Q: What does r2SCAN give for MgCdZn$_{2}$Te$_{4}$ (I-4, no. 82)?
A: The ρ is 5.14 g cm⁻³, the decomposition energy ΔE$_{d}$ (compound minus competing phases) is 10 meV per atom and the E$_{coh}$ is 2.53 eV atom⁻¹.

Q: What does r2SCAN give for Ni$_{4}$Pb$_{3}$Sn (Pmmn, no. 59)?
A: The ρ is 11.09 g cm⁻³, the decomposition energy ΔE$_{d}$ (compound minus competing phases) is 74 meV per atom, the E$_{coh}$ is 3.78 eV atom⁻¹ and the Fermi-level density of states is 0.50 per eV per atom.

Task: estimate the r2SCAN result for the (210) surface of NiIrSi (F-43m, no. 216) (nonmagnetic calculation).
Answer: surface energy γ 2.21 J m⁻²

Q: What does HSE06 give for tetragonal BaO$_{2}$?
A: The calculated E$_{gap}$ is 3.85 eV.

Task: estimate the r2SCAN+rVV10 result for K$_{3}$Au$_{3}$Br$_{8}$ (C2/c, no. 15).
Answer: calculated E$_{gap}$ 0.48 eV

Task: estimate the r2SCAN result for insizwaite (PtBi$_{2}$).
Answer: volume 25.8 Å³ per atom
Experimentally, it has a volume of 25.09 Å³/atom (diffraction).

Task: estimate the r2SCAN+rVV10 result for LiAg$_{2}$Al (Fm-3m, no. 225).
Answer: ρλ figure of merit 8.7 10⁻¹⁶ Ω m², ρλ figure of merit along the optimum axis 8.7 10⁻¹⁶ Ω m², resistivity times electron mean free path along the axis where the product is largest 8.7 10⁻¹⁶ Ω m² and charge-current spin polarization P$_{j}$ (majority spin positive) 0.00 %

Q: What does r2SCAN give for KZn4P3 (P4/mmm, No. 123)?
A: The formation energy is -0.40 eV atom⁻¹.

Q: What does the study of doping limits (r2SCAN+rVV10, against HSE06's band edges) give for Cd2Sn2Sb3P (C2)?
A: The n-type doping limit below the CBM is -0.365 eV and the p-type pinning level E$_{pin}$ − E$_{VBM}$ is -0.13 eV.

Task: estimate the r2SCAN+rVV10 result for Rb2TeCl4 (I4/mmm).
Answer: degree of elongation of the equilibrium particle shape 1, flatness of the minimum-surface-energy crystal shape 1.24, Wulff-shape surface energy Σγ_hkl A$_{hkl}$/ΣA_hkl 0.15 J m⁻² and energy of formation for a particle 5 nanometres in size -1.561 eV atom⁻¹

Q: What does r2SCAN give for the (11-21) surface of HoRhIn (P-62m, no. 189) (remark: on the RhIn side of (11−21), O next to Ho, H to Ho and Rh)?
A: The DFT-r2SCAN reaction barrier for H$_{2}$O dissociation from the adsorbed molecular precursor is 0.14 eV, the final-state energy for H$_{2}$O dissociation onto adjacent sites (r2SCAN) is -2.15 eV and the TS energy for H$_{2}$O bond scission calculated with the r2SCAN meta-GGA is -0.783 eV.

Task: estimate the r2SCAN+rVV10 result for the (01-12) surface of α-BiFeO$_{3}$.
Answer: surface energy γ 0.90 J m⁻²

Task: estimate the r2SCAN (on a learned potential's structures, which DFT didn't relax again where its forces were small, with any size correction from that potential's own relaxations) result for La$_{2}$Zr$_{2}$O$_{7}$ pyrochlore.
Answer: 3D O vacancy migration barrier 0.63 eV

Task: estimate the DD-r2SCANH with spin-orbit coupling result for HgZn$_{4}$S$_{5}$ (R3m, no. 160).
Answer: calculated E$_{gap}$ 2.32 eV

Q: What does r2SCAN give for TlHf$_{3}$N$_{2}$ (P6$_{3}$/mmc, no. 194)?
A: The total magnetic moment per atom is 0.00 μB/atom.

Q: What does r2SCAN give for HfZr$_{16}$Si$_{7}$ (I422, no. 97)?
A: The bulk modulus B is 123 GPa.